Crystal	Space group	Case	Theory	Computed electronic band gap [eV]	expt.
In6Ga2Te7S	Amm2	-	GGA-PBE	0.00	-
LuNbO4	P2_1	(001) slab, d_slab = 16.0 Å	GGA-PBEsol	2.74	-
MnPtSeS3	-	free-standing 2D crystal	WC	0.53	-
Sc3Cd	P6_3/mmc	(0001) slab, d_slab = 10.4 Å	GGA-PBEsol	0.00	-
WMoS3Se	Cm	sheet, 1 layer	r2SCAN+D3(BJ)	1.82	-
InAl2As3	P3m1	(11-20) slab, d_slab = 8.2 Å	GGA-PBE	1.23	-
HfZrTi2O8	Pm	-	HSE	4.32	-
Mg2ZnO3	-	(001)-oriented film, parent-cubic {110} orientation, thickness of about 9 Å, with replacement of the outermost magnesium by copper	PBE+rVV10L	0.00	-
Li2GaAlO4	C2/m	-	HSE06@PBE	6.23	-
wurtzite GaP	-	(10-10) slab, d_slab = 6.6 Å	rSCAN	1.80	GaP (P63mc): band gap = 2.19 eV (nanostructure, film, 10 K, photoluminescence excitation)
InGaTe2	P-6m2	-	GW (G0W0@PBE)	0.78	-
In4Te2SeS	-	free-standing 2D crystal	LAK	1.94	-